DFT results

PET-OMat-S (machine-learned potential) gives Ge$_{3}$Si (space group P2/m) a lowest optical-branch frequency at the BZ center (negative for an imaginary mode) of 51.88 cm-1.

CHGNet 0.3.0 (machine-learned potential) predicts that CSi$_{2}$ (space group P3m1) has a cell volume per atom of 12.6 A^3/atom.

DFT-PBEsol predicts that an isolated sheet of Nb$_{2}$S$_{3}$Se has a N(E) within ~0.2 eV of E$_{F}$ of 0.809 states/eV per atom.

SevenNet-l3i5 (machine-learned potential) predicts that Pb$_{3}$ZrTi$_{2}$O$_{9}$ (lead zirconium titanium oxide) (space group Pmm2) has a cell volume per atom of 14.5 A^3/atom.

DFT-PBEsol gives TiMoNi$_{2}$Si$_{2}$ (titanium molybdenum nickel silicide) (space group Pmc2$_{1}$) a N(E) within ~0.4 eV of E$_{F}$ of 0.630 states/eV per atom.

DFT-PBEsol gives T′-samarium copper oxide (space group I4/mmm, no. 139) a formation enthalpy of -2.52 eV per atom.

DFT-PBE predicts that intermetallic ZrCuPb (space group P6$_{3}$/mmc) has a cell length a of 4.590 angstrom, a lattice parameter c of 6.507 angstrom, a theoretical density of 10.13 g cm⁻³, a mean NN distance of 2.803 angstrom, a shortest Cu–neighbor distance in the first coordination shell of 2.650 angstrom and a longest Cu–neighbour distance in the first coordination sphere of 2.650 angstrom.

PBE+D3 gives Se (space group P3$_{1}$21) ((0001) biaxial strain, ε = -1.6%) a cell volume per atom of 24.8 A^3/atom. As measured, unstrained Se (P3221) has a volume of 27.10 Å³/atom (diffraction).

GW (G0W0 from PBEsol) predicts that SnGeSe$_{2}$ (space group Pmc2$_{1}$) (+1.5% (001) biaxial strain, out-of-plane dimension fixed) has a calculated smallest direct gap of 1.187 eV.

DFT (r2SCAN) gives BaPbSn2O6 (space group Cm) a theoretical density of 8.060 g cm⁻³, a mean NN distance of 2.169 angstrom, a cell length a of 5.845 angstrom, a unit cell dimension b of 5.813 angstrom, a lattice parameter c of 8.222 angstrom and a conventional unit-cell parameter β of 90.00 °.

DFT (r2SCAN) predicts that Sr$_{2}$TaSnO$_{6}$ (strontium tantalum tin oxide) (space group P4/mmm) (remark: doubtful) has a N(E) within ~0.2 eV of E$_{F}$ of 0.175 states/eV per atom.

EAM (force field) gives hexagonal close-packed Ru ((11$\bar{2}$0) biaxial strain, ε = -2.4%) (remark: without LO-TO splitting) a highest Γ-point phonon frequency of 285 cm-1.

GFN1-xTB (tight binding) predicts that Ga$_{7}$AlN$_{8}$ (gallium aluminum nitride) (space group P3m1) ((0001) biaxial strain, ε = +1%) has a cell volume per atom of 13.1 A^3/atom.

DFT-PBE gives In$_{4}$PAsSb$_{2}$ (space group P3m1) a cell volume per atom of 31.8 A^3/atom.

DFT-PBEsol gives PdTe$_{2}$ (palladium telluride) (space group P$\bar{3}$m1) (pressure: 1.5 GPa) a cell length a of 4.015 angstrom, a lattice parameter c of 5.029 angstrom, a theoretical density of 8.553 g cm⁻³, a mean NN distance of 2.688 angstrom, a shortest Pd–neighbor distance in the first coordination shell of 2.688 angstrom and a longest Pd–neighbour distance in the first coordination sphere of 2.688 angstrom. In experiments on PdTe2 (CdI2 type, P-3m1) at ambient pressure, the density is 8.29 g/cm³ (polycrystal). In experiments on PdTe2 (hexagonal, P-3m1) at ambient pressure, a = 4.04, c = 5.11 Å.

DFT-PBEsol predicts that YGaN$_{2}$ (yttrium gallium nitride) (space group P3m1) ((0001) biaxial strain, ε = +1.2%) has a strain energy of 1.900 meV per atom and a direction-averaged in-plane stress σ$_{ip}$ (positive for tension) of 1.729 GPa.

AM05 predicts that MgGaAlO4 (space group Imma) has an orientationally averaged effective hole mass (harmonic average) of 1.633 m_e.

PET-OMat-S (machine-learned potential) gives intermetallic PdAg$_{3}$ (space group Cmmm) a formation enthalpy of -0.06 eV per atom.

DFT-PBE predicts that Fe$_{2}$GaO$_{4}$ (iron gallium oxide) (space group Imma) ((001) biaxial strain, ε = -1.2%) has a longest O–neighbour distance in the first coordination sphere of 2.073 angstrom and a strain perpendicular to the (001) plane of 1.466 %.

DFT-PBE gives intermetallic Hf$_{9}$Re$_{4}$Co (space group P6$_{3}$/mmc) a net spin moment of 0.00 μB/atom.

DFT-PBEsol gives CdZn$_{7}$O$_{8}$ (cadmium zinc oxide) (space group Amm2) (lattice parameters set to MgZn$_{7}$O$_{8}$ values) a mean NN distance of 1.956 angstrom and a mean distance d$_{avg}$ of the 4 nearest atoms from the Cd site of 2.144 angstrom.

DFT (r2SCAN) predicts that Ge$_{2}$TeSe (space group Pmc2$_{1}$) (remark: doubtful: it includes the strain energy of another functional's geometry) has a formation enthalpy of -0.07 eV per atom.

PET-OMat-S (machine-learned potential) predicts that MgPbSSe (space group Pmm2) has a cell volume per atom of 26.7 A^3/atom.

DFT (LDA) gives cubic perovskite TaNaO$_{3}$ (sheared by +1.5% between the [110] and [001] axes) (remark: doubtful) an orientationally averaged effective hole mass (harmonic average) of 1.579 m_e.